DFT results

Compound, Symmetry, Case, Theory, Cell volume per atom [Å³ per atom], expt.
As3 Na1 Zn4, "P4/mmm, no. 123", -, MACE-MPA-0 (machine-learned potential), 21.8, "As3 Na1 Zn4 (R-3m): volume 20.61 Å³/atom (200 K, diffraction)"
N8 Pb3 Si3, "P-6, no. 174", -, GAM, 14.4, -
Al5 Co1 Rh2 W2, "P-1, no. 2", "ordered, space group P-1", r2SCAN, 13.8, -
Al1 O2 S1 Y1, "P4mm, no. 99", (001)-plane biaxial strain: -3.6%, PBEsol, 13.7, -
Ca4GeTe2S3, C2, -1.6% uniaxial strain along [100], HSE06, 26.5, -
hexagonal tungsten carbide, "P-6m2, no. 187", (11-20)-plane biaxial strain: -1.5%, HSEsol, 9.9, unstrained WC (P-6m2): volume 10.32 Å³/atom (diffraction)
Cd3Be5Se4Te4, R3m, -, r2SCAN, 24.2, -
In1 Yb1, "Pm-3m, no. 221", -, MS0, 26.5, volume 27.60 Å³/atom (diffraction)
TiTaCo3Cu, R3m, -, PET-OMat-S (machine-learned potential), 12.7, -
C2 N2 Ta1 W3, "Cm, no. 8", -, r2SCAN, 10.5, -
Fe2 Ni3 Pd3, "Pm, no. 6", (001)-plane biaxial strain: -0.75%, PBEsol, 12.2, -
pyrite-type platinum dibismuthide, "Pa-3, no. 205", -, PBEsol, 25.3, volume 25.09 Å³/atom (diffraction)